{"formula": "trigonal MgZnPI", "sg": "P3m1", "xc": "PBEsol", "lattice parameter a [angstrom]": 4.275, "lattice parameter c [angstrom]": 7.027, "volumetric mass density [g/cc]": 3.697, "mean distance to the closest neighbouring atom [angstrom]": 2.442, "shortest interatomic distance [angstrom]": 2.223}
{"formula": "tetragonal Sr₂ZrTiO₆", "sg": "P4/mmm", "xc": "PBE", "lattice parameter a [angstrom]": 5.720, "lattice parameter c [angstrom]": 4.078, "volumetric mass density [g/cc]": 5.107, "mean distance to the closest neighbouring atom [angstrom]": 2.165, "average distance between Zr and its 6 nearest neighbours [angstrom]": 2.067}
{"formula": "cubic AuCd₃", "sg": "Pm-3m", "xc": "PBEsol", "lattice parameter a [angstrom]": 4.233}
{"formula": "MoSiC2", "sg": "P-4m2", "case": "Sb substituting for Mo, 1 in 8", "xc": "PBE", "lattice parameter a [angstrom]": 3.142, "lattice parameter c [angstrom]": 4.861, "average of the 4 shortest interatomic distances from the doping site [angstrom]": 2.191, "ΔV_atom/V_atom [%]": 1.090}
{"formula": "hexagonal MnNiP", "sg": "P-62m", "xc": "PBE", "lattice parameter a [angstrom]": 5.858, "lattice parameter c [angstrom]": 3.459}
{"formula": "monoclinic Pb₂SnSe₃", "sg": "C2/m", "xc": "LDA", "lattice parameter a [angstrom]": 22.01, "length of lattice vector b [angstrom]": 4.235, "lattice parameter c [angstrom]": 7.343, "angle between the a and c axes of the conventional cell [degrees]": 109.4}
{"formula": "monoclinic Sn₄Si₄C₅Ge₃", "sg": "Pm", "case": "C-site P (PC) (next to 3 Si), with 20% phosphorus", "xc": "r²SCAN", "lattice parameter a [angstrom]": 6.486, "length of lattice vector b [angstrom]": 3.702, "lattice parameter c [angstrom]": 12.15, "average of the 3 shortest interatomic distances from the doping site [angstrom]": 2.276, "ΔV_atom/V_atom [%]": 7.354}
{"formula": "rock-salt NaF", "sg": "Fm-3m", "xc": "PBE", "lattice parameter a [angstrom]": 4.695, "volumetric mass density [g/cc]": 2.695, "mean distance to the closest neighbouring atom [angstrom]": 2.348, "shortest interatomic distance [angstrom]": 2.348, "observed": "a = 4.62 Å (298 K, x-ray diffraction), density = 2.79 g/cm³ (cubic, single crystal, 298 K)"}
{"formula": "InGaSb2", "sg": "R3m", "case": "Pb substituting for Ga (site 1 of 2), 25% Pb", "xc": "PBE", "lattice parameter a [angstrom]": 4.597, "lattice parameter c [angstrom]": 45.83, "average of the 4 shortest interatomic distances from the doping site [angstrom]": 3.015, "ΔV_atom/V_atom [%]": 5.048}
{"formula": "ordered Zn₀.₅Cd₀.₅O", "case": "(110) slab, thickness ≈ 9 Å, indexed as {100} in the underlying cubic cell", "xc": "PBE", "lattice parameter a [angstrom]": 4.586, "length of lattice vector b [angstrom]": 4.604, "mean distance to the closest neighbouring atom [angstrom]": 2.192, "height difference Δz between the highest and lowest atoms [angstrom]": 7.056}
{"formula": "hexagonal AlVC₂", "sg": "P6₃mc", "xc": "PBEsol", "lattice parameter a [angstrom]": 3.292, "lattice parameter c [angstrom]": 9.822}
{"formula": "rutile IrO₂", "xc": "PBEsol", "lattice parameter a [angstrom]": 4.480, "lattice parameter c [angstrom]": 3.156, "observed": "a = 4.499, c = 3.153 Å (rutile, 300 K, synchrotron powder XRD)"}
{"formula": "cubic ordered Cd₀.₇₅Zn₀.₂₅Te", "sg": "P-43m", "xc": "PBE", "lattice parameter a [angstrom]": 6.486}
{"formula": "trigonal In₄Ga₂NSb₅", "sg": "P3m1", "xc": "PBEsol", "lattice parameter a [angstrom]": 4.337, "lattice parameter c [angstrom]": 21.52, "volumetric mass density [g/cc]": 5.787, "mean distance to the closest neighbouring atom [angstrom]": 2.566, "average distance between N and its 4 nearest neighbours [angstrom]": 2.385}
{"formula": "Al2NP", "sg": "P3m1", "xc": "PBE", "lattice parameter a [angstrom]": 3.487, "lattice parameter c [angstrom]": 5.800, "volumetric mass density [g/cc]": 2.691, "mean distance to the closest neighbouring atom [angstrom]": 2.037, "mean nearest-neighbour (NN) separation for aluminum [angstrom]": 1.990}
{"formula": "monoclinic Si₅C₃", "sg": "Pm", "xc": "PBEsol", "lattice parameter a [angstrom]": 5.734, "length of lattice vector b [angstrom]": 3.114, "lattice parameter c [angstrom]": 5.913}
{"formula": "trigonal Hf₅NbC₂N₄", "sg": "P-3m1", "case": "Hf-site Zr (ZrHf) (site 1 of 3), with 20% zirconium", "xc": "PBEsol", "lattice parameter a [angstrom]": 3.195, "lattice parameter c [angstrom]": 15.61, "average of the 6 shortest interatomic distances from the doping site [angstrom]": 2.296, "ΔV_atom/V_atom [%]": 0.703}
{"formula": "monoclinic BiSb₃S₃Te₃", "sg": "Cm", "case": "Sb-site Pb (PbSb) (site 3 of 3), 1 out of 9", "xc": "PBE+D3(BJ)", "lattice parameter a [angstrom]": 7.098, "length of lattice vector b [angstrom]": 4.118, "lattice parameter c [angstrom]": 19.31, "average of the 3 shortest interatomic distances from the doping site [angstrom]": 2.945, "ΔV_atom/V_atom [%]": 0.404}
{"formula": "triclinic ordered Si₀.₅Ge₀.₅", "sg": "P1", "case": "Ge-site Bi (BiGe) (site 4 of 4), 1 out of 16", "xc": "PBEsol", "lattice parameter a [angstrom]": 3.945, "length of lattice vector b [angstrom]": 6.842, "lattice parameter c [angstrom]": 6.874, "average of the 4 shortest interatomic distances from the doping site [angstrom]": 2.673, "ΔV_atom/V_atom [%]": 1.903}
{"formula": "rutile TiO₂", "sg": "P4₂/mnm", "xc": "PBE", "lattice parameter a [angstrom]": 4.637, "lattice parameter c [angstrom]": 2.963, "volumetric mass density [g/cc]": 4.165, "mean distance to the closest neighbouring atom [angstrom]": 1.956, "shortest interatomic distance [angstrom]": 1.956, "observed": "a = 4.594, c = 2.959 Å (rutile), density = 4.17 g/cm³ (rutile)"}
{"formula": "tetragonal Ti₄O₅", "sg": "I4/m", "case": "O-site N (NO) (5-fold site), 1 out of 20", "xc": "r²SCAN", "lattice parameter a [angstrom]": 6.598, "lattice parameter c [angstrom]": 4.139, "average of the 5 shortest interatomic distances from the doping site [angstrom]": 2.032, "ΔV_atom/V_atom [%]": -0.037}
{"formula": "monoclinic Cu₂GaAlO₄", "sg": "C2/m", "case": "at a (10-10) biaxial strain of +2.4%", "xc": "PBEsol", "lattice parameter a [angstrom]": 4.960, "length of lattice vector b [angstrom]": 2.979, "lattice parameter c [angstrom]": 11.62}
{"formula": "monoclinic WMo₃S₄Se₄", "sg": "Pm", "xc": "rev-vdW-DF2", "lattice parameter a [angstrom]": 5.598, "length of lattice vector b [angstrom]": 3.234, "lattice parameter c [angstrom]": 12.74}
{"formula": "PtPd2NiSi2", "sg": "P-4m2", "case": "Ag substituting for Pt, 1 in 4", "xc": "PBEsol", "lattice parameter a [angstrom]": 3.984, "lattice parameter c [angstrom]": 5.508, "average of the 10 shortest interatomic distances from the doping site [angstrom]": 2.672, "ΔV_atom/V_atom [%]": 0.870}
{"formula": "TaNb2P3", "sg": "Fdd2", "case": "Zr substituting for Ta, 16.7% Zr", "xc": "r²SCAN", "lattice parameter a [angstrom]": 4.724, "length of lattice vector b [angstrom]": 14.17, "lattice parameter c [angstrom]": 11.49, "average of the 6 shortest interatomic distances from the doping site [angstrom]": 2.594, "ΔV_atom/V_atom [%]": 1.021}
{"formula": "2H-WS₂", "sg": "P6₃/mmc", "case": "S-site Sb (SbS), +2.4% biaxial strain in the (0001) plane, 1/16 doping", "xc": "PBE+D3(BJ)", "lattice parameter a [angstrom]": 3.229, "lattice parameter c [angstrom]": 12.22, "average of the 3 shortest interatomic distances from the doping site [angstrom]": 2.756, "ΔV_atom/V_atom [%]": 1.387}
{"formula": "KCrS2", "sg": "R-3m", "case": "Sr substituting for K, 1 in 7", "xc": "r²SCAN", "lattice parameter a [angstrom]": 3.693, "lattice parameter c [angstrom]": 20.80, "average of the 6 shortest interatomic distances from the doping site [angstrom]": 3.013, "ΔV_atom/V_atom [%]": 0.352}
{"formula": "LaNiC2", "sg": "Amm2", "xc": "PBE", "lattice parameter a [angstrom]": 4.004, "length of lattice vector b [angstrom]": 4.566, "lattice parameter c [angstrom]": 6.131, "observed": "a = 3.957, b = 4.561, c = 6.199 Å (orthorhombic CeNiC2 type, 300 K, neutron powder diffraction, on the paper's own axes)"}
{"formula": "tetragonal InH₂F", "sg": "P4/mmm", "xc": "PBE", "lattice parameter a [angstrom]": 3.791, "lattice parameter c [angstrom]": 4.340}
{"formula": "Zn3S2Se", "sg": "Cm", "xc": "PBEsol", "lattice parameter a [angstrom]": 6.671, "length of lattice vector b [angstrom]": 3.852, "lattice parameter c [angstrom]": 19.05}
{"formula": "Cd4S3Se", "sg": "P3m1", "xc": "r²SCAN", "lattice parameter a [angstrom]": 4.207, "lattice parameter c [angstrom]": 13.69}
{"formula": "monoclinic CdHg₂Te₃", "sg": "Cm", "case": "Cd-site Ga (GaCd), 1 out of 5", "xc": "PBEsol", "lattice parameter a [angstrom]": 7.949, "length of lattice vector b [angstrom]": 13.81, "lattice parameter c [angstrom]": 4.597, "average of the 4 shortest interatomic distances from the doping site [angstrom]": 2.684, "ΔV_atom/V_atom [%]": -0.431}